When Al2TaNbO8 (Cm) is calculated with SevenNet-0+D3(BJ) (machine-learned potential), the ΔH_f is -2.90 eV/atom.
We ran rev-vdW-DF2 on SnSeS (P-3m1) and found that its calculated E_g is 0.53 eV. In experiments on SnSeS (alloy, P-3m1), the band gap is 1.59 eV (nanostructure, diffuse reflectance).